{"formula": "CrO8Sr2W", "sg": "I-4", "case": "neutral O vacancy defect (VO), under oxygen-rich conditions", "xc": "r2SCAN meta-GGA", "ΔE_f [eV]": 3.31}
{"formula": "Hf2KN3", "sg": "I4/mmm", "xc": "DFT (PBEsol)", "formation energy per atom [eV per atom]": -1.45}
{"formula": "BiLa3Ni", "sg": "Pnma", "case": "(001) slab", "xc": "r2SCAN meta-GGA", "surface energy [J m-2]": 0.75}
{"formula": "AsBa8K8Nb7S32", "sg": "Pm", "xc": "HSEsol", "computed E_g [eV]": 2.95}
{"formula": "Be3Se4Zn", "sg": "Pmn21", "xc": "r²SCAN+rVV10, without spin-orbit coupling, over all directions", "m_e* [mₑ]": 0.44}
{"formula": "Pd3Ta", "sg": "Pmmn", "experiment": "Pd3Ta (I4/mmm): volume 15.01 Å³/atom (diffraction)", "xc": "r2SCAN meta-GGA", "atomic volume [Å³/atom]": 15.2}
{"formula": "Cu2Nb2SSe3", "sg": "P21/m", "xc": "HSE06 hybrid DFT", "computed smallest direct band-gap energy E_g,dir [eV]": 0.11, "computed band-gap energy (incl. SOC) [eV]": 0.00}
{"formula": "GdPPb15S15", "sg": "I4mm", "xc": "HSEsol", "computed E_g [eV]": 0.69}
{"formula": "Co9S8", "sg": "Fm-3m", "experiment": "formation enthalpy -192 kcal/mol (298 K)", "xc": "r²SCAN+rVV10", "formation energy per atom [eV per atom]": -0.45}
{"formula": "Ba2HfGeO6", "sg": "Fm-3m", "xc": "HSE06 hybrid DFT", "atomic volume [Å³/atom]": 13.0}
{"formula": "CoMnP", "sg": "Pnma", "experiment": "volume 11.63 Å³/atom (diffraction)", "xc": "r2SCAN meta-GGA", "atomic volume [Å³/atom]": 11.3}
{"formula": "AuNNb2", "sg": "Cmcm", "case": "(001) slab", "xc": "DFT (PBEsol)", "surface energy [J m-2]": 1.99}
{"formula": "Sr15LuCu31PdO32", "sg": "Pm", "xc": "B3LYP", "density ρ [g/cm3]": 5.30, "decomposition energy ΔE_d (compound minus competing phases) [meV/atom]": 20}
{"formula": "BiCuCl2F2", "sg": "C2/c", "xc": "r2SCAN meta-GGA", "formation energy per atom [eV per atom]": -1.50}
{"formula": "Au2Bi3La5Sb2", "sg": "P-3m1", "case": "(01-14) slab", "xc": "r2SCAN meta-GGA", "remark": "on (01−14), next to La", "r2SCAN activation energy for dissociation of adsorbed H2 [eV]": 0.05, "TS energy for H2 bond scission calculated with the r2SCAN meta-GGA [eV]": -0.09}
{"formula": "ordered In0.5Al0.5F3", "sg": "Fm-3m", "xc": "derived from r²SCAN, and from the RPA on the lowest face (on RPBE's orbitals, with r²SCAN's relaxation)", "Griffith fracture toughness (RPA) [MPa √m]": 0.5}